First-principles data

Within r2SCAN+D3(BJ), Pb incorporated on the Sb sublattice in orthorhombic SbAsS₃ (Pnma) (1 in 8) (remark: doubtful: the cells may differ in a second way, such as a distortion that only some of them made, so their differences needn't come from the stated change) is found to have a length of lattice vector a of 11.48 Å, a unit cell dimension b of 3.708 Å, a lattice parameter c of 11.04 Å and a volume change per atom of -0.308 %.

monoclinic MoVSeTe₃ (C2/m) was studied in rVV10, where its length of lattice vector a equals 27.94 Å, its unit cell dimension b equals 3.555 Å, its lattice parameter c equals 6.167 Å, its mass density equals 6.742 g/cm3, its mean nearest-neighbor separation equals 2.621 Å and its conventional-cell β equals 101.7 °.

Within hybrid DFT (HSE06), Sb incorporated on the Pd sublattice (site 2 of 2) in orthorhombic Ba₂CaPd₃O₆ (Fmmm) (1 in 6) is found to have a length of lattice vector a of 8.977 Å, a unit cell dimension b of 11.73 Å, a lattice parameter c of 15.16 Å, an average nearest-neighbor distance at the 4-coordinate dopant site of 2.092 Å and a volume change per atom of 5.508 %.

Experiment gives UCdO4 (Cmmm) a = 6.849 Å (X-ray powder diffraction, on the paper's own axes). β-UCdO₄ was studied in hybrid DFT (HSE06), where its length of lattice vector a equals 6.878 Å, its unit cell dimension b equals 7.054 Å, its lattice parameter c equals 3.511 Å, its mass density equals 8.079 g/cm3, its mean nearest-neighbor separation equals 2.053 Å and its separation of the closest pair of atoms equals 1.909 Å.

Within hybrid DFT (HSE06), Ga2Al3As3Sb2 (I-4m2) is found to have a length of lattice vector a of 5.871 Å, a unit cell dimension b of 5.872 Å, a lattice parameter c of 29.40 Å, a mass density of 4.513 g/cm3, a mean nearest-neighbor separation of 2.530 Å and a mean nearest-neighbour (NN) distance of gallium for a coordination number of 4 of 2.494 Å.

Within DFT (r2SCAN), In incorporated on the Hg sublattice in rhombohedral SrHgO₂ (R3̄m) (1 in 7) is found to have a length of lattice vector a of 3.837 Å, a lattice parameter c of 19.26 Å, an average nearest-neighbor distance at the 2-coordinate dopant site of 2.019 Å and a volume change per atom of 0.259 %.

Within hybrid DFT (HSE06), Sr substituting for Pb in Rb2ThPbS4 (P2/m) (1 in 4) is found to have a length of lattice vector a of 7.440 Å, a unit cell dimension b of 4.271 Å, a lattice parameter c of 8.018 Å, an average nearest-neighbor distance at the 6-coordinate dopant site of 2.992 Å and a volume change per atom of 0.237 %.

Within DFT (r2SCAN), Cl substituting for O (site 2 of 2) in TiSn2O6 (P42/mnm) (1 in 24) is found to have a length of lattice vector a of 4.752 Å, a lattice parameter c of 9.508 Å, an average nearest-neighbor distance at the 3-coordinate dopant site of 2.399 Å and a volume change per atom of 3.367 %.